formula & symmetry & system & functional & remark & result & experiment \\
\hline
Rh$_{7}$Pt$_{2}$ & #162 & - & MACE-MPA-0 (machine-learned potential) & - & volume per atom 14.4 Å³ per atom & - \\
Ag₂CuPTe₄ & I4̄ & - & TM & - & theoretical HOMO-LUMO energy gap ΔE$_{HL}$ 0.031 eV & - \\
In$_{2}$S$_{5}$ & #12 & - & r²SCAN+D3(BJ) & - & effective mass of electrons 0.33 mₑ & - \\
WCrB & #62 & neutral Cr antisite on the W site (CrW), 24-atom simulation cell & HSE06 & - & near-Fermi-level density of states (DOS, window half-width ≈ 0.4 eV) 0.458 states/eV per atom & - \\
RaCrS$_{2}$ & #129 & - & optPBE-vdW & - & total magnetic moment per atom 1.00 Bohr magnetons per atom & - \\
MgHgS2 & Cm & (010) surface, 9.4 Å film & WC & doubtful: it includes the strain energy of another functional's geometry & specific surface energy 0.54 J m⁻² & - \\
hafnium triselenide (HfSe$_{3}$) & - & 2D slab & vdW-DF3-opt2 & - & E$_{vac}$ − E$_{VBM}$ 5.53 eV & - \\
rosiaite-type manganese antimonate & - & Bi incorporated on the Sb sublattice (BiSb), 25% Bi doping & r²SCANh & - & theoretical maximum gap around the Fermi energy 1.298 eV; theoretical HOMO-LUMO energy gap ΔE$_{HL}$ 1.298 eV; total magnetic moment per cell 10 μB; max. atomic spin moment m$_{s}$ 4.505 μB & MnSb2O6 (P321): band gap 1.78 eV (nanostructure, photoacoustic spectroscopy) \\
Sc$_{2}$AgGa$_{2}$ & #127 & neutral H at an interstitial site (H$_{i}$), 30-atom simulation cell & rev-vdW-DF2 & - & near-Fermi-level density of states (DOS, window half-width ≈ 0.4 eV) 0.601 states/eV per atom & - \\
Cu$_{2}$SiS$_{3}$ & - & slab model of the (010) surface, thickness t ≈ 11 Å (ordered-cell indices), Te substitution at the outermost S sites & r2SCAN & - & near-Fermi-level density of states (DOS, window half-width ≈ 0.2 eV) 0.165 states/eV per atom & - \\
BaCoF$_{6}$ & #166 & neutral vacancy on the Co sublattice (VCo), 32-atom simulation cell & r²SCAN+rVV10 & doubtful: the run may have ended in a false, metastable or unconverged electronic or spin state & theoretical maximum gap around the Fermi energy 1.224 eV; theoretical HOMO-LUMO energy gap ΔE$_{HL}$ 0.000 eV & - \\
LaGaOSe2 & Pca21 & Zn substituting for Ga, 1 in 8 & PBEsol & - & theoretical maximum gap around the Fermi energy 1.421 eV; theoretical HOMO-LUMO energy gap ΔE$_{HL}$ 0.000 eV & - \\
In4P2AsSb & P3m1 & (11-20) surface, 6.4 Å film & PET-OMat-S+D3(BJ) (machine-learned potential) & - & specific surface energy 0.60 J m⁻² & - \\
InSnBi & P3m1 & (11-20) surface, 6.8 Å film & r2SCAN & - & E$_{vac}$ − E$_{F}$ 3.93 eV & - \\
GeSi$_{8}$C & #8 & - & PBEsol & - & E$_{f}$ 0.11 eV atom⁻¹ & - \\
MgAl$_{2}$B$_{6}$ & - & slab model of the (10$\bar{1}$0) surface, ~14 Å slab cut parallel to {11-20} of the hexagonal parent structure, with In occupying the outermost Al sites & PBEsol & - & average distance from each atom to its closest neighbor 1.935 Å; thickness between the outermost atoms 13.32 Å; distance from a substituent to the closest unsubstituted atom of the slab 2.517 Å & - \\